DFT results

trigonal TaNb$_2$V$_3$N$_6$ (space group #157) | PET-MAD-S 1.6 (machine-learned potential) | volume: 11.8 Å³/atom
orthorhombic Sn$_9$Pb$_3$O$_{16}$ (space group #21) | GGA-PBEsol | volume: 17.4 Å³/atom
tetragonal ordered Zr$_{0.5}$Ti$_{0.5}$O$_2$ (space group #119) | r²SCAN | volume: 12.9 Å³/atom
trigonal C$_2$Si (space group #156) | non-SCC DFTB (tight binding) | volume: 9.2 Å³/atom
rhombohedral Ta$_2$Ag$_3$W$_3$ (space group #166) | EAM (force field) | volume: 17.0 Å³/atom
tetragonal ordered Sn$_{0.25}$Si$_{0.25}$Ge$_{0.5}$ (space group #122) | GGA-PBE | volume: 25.6 Å³/atom
orthorhombic InAl$_3$AsPSb$_2$ (space group #25) | r²SCAN | volume: 26.7 Å³/atom
cubic C (space group #227) | GGA-PBEsol | volume: 5.6 Å³/atom; vs expt.: volume 5.67 Å³/atom (323 K, diffraction)
rhombohedral ordered CdS$_{0.6}$Se$_{0.4}$ (space group #160) | GGA-PBEsol | volume: 26.1 Å³/atom
rhombohedral MgCdAlIn$_3$S$_8$ (space group #160) | PET-OMAD-S (machine-learned potential) | volume: 21.6 Å³/atom
orthorhombic ordered AlP$_{0.25}$As$_{0.75}$ (space group #25) | GFN1-xTB (tight binding) | volume: 21.5 Å³/atom
monoclinic HfSi$_2$N$_4$ (space group #9) | GGA-PBEsol | volume: 10.6 Å³/atom
hcp Co | PET-OMat-S (machine-learned potential) | volume: 10.8 Å³/atom; vs expt.: volume 11.07 Å³/atom (diffraction)
ordered AlTe0.25S0.25Se0.5 (space group P3m1, No. 156) | r2SCAN+D4 | volume: 25.8 Å³/atom
MgMn6Ga3As3 (space group P-6m2) | PET-OMat-S (machine-learned potential) | volume: 14.3 Å³/atom
tetragonal Bi$_2$O$_2$S (space group #139) | MACE-MPA-0 (machine-learned potential) | volume: 17.9 Å³/atom
trigonal Cu$_2$AlGaO$_4$ (space group #164) | PET-OMat-S+D3(BJ) (machine-learned potential) | volume: 10.5 Å³/atom
CuAu-I Ga$_{0.5}$Al$_{0.5}$As | GGA-PBEsol | volume: 23.0 Å³/atom
orthorhombic PdNiGeSi (space group #31) | PET-OMat-S (machine-learned potential) | volume: 14.4 Å³/atom
tetragonal WGeSi (space group #107) | PET-OMat-S (machine-learned potential) | volume: 14.5 Å³/atom
monoclinic PbSi$_2$CGe$_2$ (space group #8) | r²SCAN | volume: 20.0 Å³/atom
monoclinic SnGe$_4$C (space group #8) | PET-OMat-S (machine-learned potential) | volume: 21.6 Å³/atom
cubic K$_2$SiF$_6$ | r²SCAN | volume: 14.4 Å³/atom; vs expt.: volume 14.99 Å³/atom (diffraction)
ThCr2Si2-type BaPd$_2$As$_2$ | GGA-PBE | volume: 21.8 Å³/atom
monoclinic Sc$_4$In$_2$AlGa$_3$N$_{10}$ (space group #8) | SevenNet-l3i5 (machine-learned potential) | volume: 11.1 Å³/atom
rhombohedral InSe (space group #160) | DFT-LDA | volume: 28.2 Å³/atom
orthorhombic HfZrTi$_2$O$_8$ (space group #21) | PBEsol+U | volume: 12.8 Å³/atom
orthorhombic Ta$_2$V$_2$C$_3$N (space group #42) | MACE-MPA-0 (machine-learned potential) | volume: 10.4 Å³/atom
TiTaAl4 (space group Amm2) | GGA-PBEsol | volume: 15.6 Å³/atom
Si2SnGe (space group P4/mmm) | r²SCAN | volume: 20.1 Å³/atom
orthorhombic Ti$_2$N$_2$S (space group #36) | GGA-PBEsol | volume: 17.7 Å³/atom
Pt2AgCu3 (space group Amm2) | EAM (force field) | volume: 13.3 Å³/atom